formula	symmetry	case	observed	functional	result
Al5RhZr	P4/mmm	-0.8% biaxial strain in the (100) plane	-	DFT-r2SCAN	density of states N(E) averaged over approximately EF ± 0.2 eV 0.293 states/eV per atom; ΔE vs. the undeformed cell 2.115 meV/atom; average in-plane stress (tensile positive) -2.413 GPa
InPTe	C2/m	-	-	MACE-MPA-0+D3(BJ) (machine-learned potential)	isotropic shear modulus μ (Hill approximation) 12.86 GPa; VRH-averaged elastic modulus E 32.03 GPa; Hill-averaged Poisson ratio 0.245
S2Ta	R-3m	-	-	HSE03	density of states N(E) averaged over approximately EF ± 0.2 eV 0.436 states/eV per atom; mean Fermi velocity ⟨vF⟩ 5.977 10⁵ m/s
CoTa2	I4/mcm	+1.5% uniaxial strain along [110]	unstrained CoTa2 (I4/mcm): volume = 15.49 Å³/atom (diffraction)	EAM (force field)	volume per atom 15.8 A^3/atom
Al3Cu2Zn	P4/mmm	-	-	DFT-r2SCAN	volume per atom 13.9 A^3/atom
Cl6Ge2Pb	C2/m	-2% uniaxial strain along [100]	-	DFT-HSE06	calculated band gap Eg 3.71 eV
SrCaSnPbTe4	P2/m	+1% uniaxial strain along [010]	-	GLLB-SC	calculated band gap Eg 2.15 eV
NaO4U	R-3m	+1.2% biaxial strain in the (0001) plane	unstrained NaO4U (R-3m): volume = 13.28 Å³/atom (diffraction)	DFT-PBEsol	volume per atom 13.5 A^3/atom